DFT results

crystal; space group; case; expt.; functional; remark; result
RbScNiN2; P-4m2; -; -; DFT-PBEsol; -; calculated band gap 0.00 eV
Ti2TaVSi4; Pmm2; +1% biaxial strain in the (001) plane; -; DFT-PBE; -; "a 2.955 Å; cell parameter along the b axis 8.304 Å; lattice constant c 4.871 Å; density ρ 6.112 g cm⁻³; average nearest-neighbor distance 2.635 Å; shortest Ti–neighbor distance in the first coordination shell 2.640 Å"
Ti2S3O; Amm2; +0.8% uniaxial strain along [010]; -; DFT (LDA); -; "DOS(EF) 0.074 states/eV per atom; uniaxial stress (tension positive) 1.804 GPa"
In5GaAs6; Cm; -; -; DFT-PBE; -; "a 7.476 Å; cell parameter along the b axis 12.95 Å; lattice constant c 7.478 Å; density ρ 5.318 g cm⁻³; average nearest-neighbor distance 2.599 Å; lattice parameter β (conventional cell) 109.4 deg"
Zn2MgO3; Cc; -4.5% uniaxial deformation along [001]; -; DFT-PBEsol; -; volume 11.7 Å3/atom
InB7P8; Pmm2; pressurized to 6 GPa; -; PBE+D3(BJ); -; volume 14.5 Å3/atom
MoW2Si6; C222; +1.5% biaxial strain parallel to (001); -; DFT-PBEsol; -; "strain energy 7.722 meV per atom; half-trace of the in-plane stress tensor (compression negative) 6.097 GPa"
CuZnCr4O8; I-4m2; -; -; MACE-MPA-0 (machine-learned potential); doubtful; bulk modulus B0 157 GPa
AlAuPI; R3m; -; -; PBE+D3(BJ); -; "density of electronic states g(E) within roughly 0.2 eV on either side of the Fermi level 0.342 states/eV per atom; average vF 4.912 10⁵ m/s"
HgZnSe2; P3m1; -; -; DFT (LDA); doubtful; "elastic constant C44 17.93 GPa; polycrystalline Poisson's ratio ν (Hill average) 0.356; longitudinal acoustic velocity (polycrystalline average) 3.522 km/s; vt (polycrystal) 1.667 km/s; elastic Debye temperature θD 191.4 K"
MoCr3Si4; R3; -; -; MACE-MPA-0 (machine-learned potential); -; minimum optical phonon frequency ω_min at the Γ point (imaginary modes negative) 136.2 cm^-1
Al5ZnCu3Mn3; P4mm; +1.6% uniaxial deformation along [100]; -; PET-OMat-S (machine-learned potential); -; "strain energy 1.355 meV per atom; uniaxial stress (tension positive) 2.004 GPa"
PtPdGeSi; Pm; pressurized to 2.5 GPa; -; DFT-PBE; -; "a 5.686 Å; cell parameter along the b axis 3.600 Å; lattice constant c 6.152 Å; density ρ 10.61 g cm⁻³; average nearest-neighbor distance 2.460 Å; shortest Pt–neighbor distance in the first coordination shell 2.424 Å"
Al4C2Si; R3m; -; -; PET-OMat-S (machine-learned potential); -; "elastic constant C11 177.7 GPa; elastic constant C12 104.4 GPa; elastic constant C13 54.16 GPa; elastic constant C33 165.3 GPa; elastic constant C44 -16.44 GPa"
PdPtSi; P3m1; -; -; DFT-PBE; -; "a 3.977 Å; lattice constant c 6.816 Å; density ρ 11.73 g cm⁻³; average nearest-neighbor distance 2.447 Å; shortest Pt–neighbor distance in the first coordination shell 2.422 Å; d_max from Pt to its first coordination shell 2.495 Å"
BC8 Sn; -; -; Sn (I41/amd): volume = 27.05 Å³/atom (diffraction); DFT-PBE; -; volume 33.3 Å3/atom
Fe7Ni; Im-3m; +1.6% biaxial strain in the (111) plane; -; DFT-PBEsol; -; "density of electronic states g(E) within roughly 0.2 eV on either side of the Fermi level 0.778 states/eV per atom; spin polarization around the Fermi energy -38.17 %; maximum local spin moment 2.684 Bohr magnetons"
Sn2S3Se; Imm2; +2.4% uniaxial deformation along [100]; -; GLLB-SC; -; electron effective mass m* 0.43 m_e
Nb2TaSe6; -; ultrathin sheet; -; DFT-PBE; -; calculated band gap 0.00 eV
TiHf3N4; Pm-3m; +2.4% uniaxial deformation along [111]; -; DFT-PBEsol; -; "a 4.451 Å; density ρ 12.05 g cm⁻³; average nearest-neighbor distance 2.226 Å; shortest Hf–neighbor distance in the first coordination shell 2.226 Å; d_max from Hf to its first coordination shell 2.226 Å; mean lateral strain ε_lat -0.694 %"
TiSiC2; P3m1; +3% (0001) biaxial strain, out-of-plane dimension fixed; -; DFT-PBEsol; -; calculated Eg (direct) 0.907 eV
Ga2Ir2Y3Sb2; C2/m; +1.5% uniaxial deformation along [001]; -; DFT-PBEsol; -; "d_max from Ga to its first coordination shell 2.524 Å; mean lateral strain ε_lat -0.491 %"
SnSi4C5; I-4; -; -; DFT-PBEsol; without LO-TO splitting; top zone-centre optical mode 816 cm^-1
Sn3Ge3N8; R3; -; -; SevenNet-l3i5 (machine-learned potential); -; formation energy from the elements 0.19 eV atom⁻¹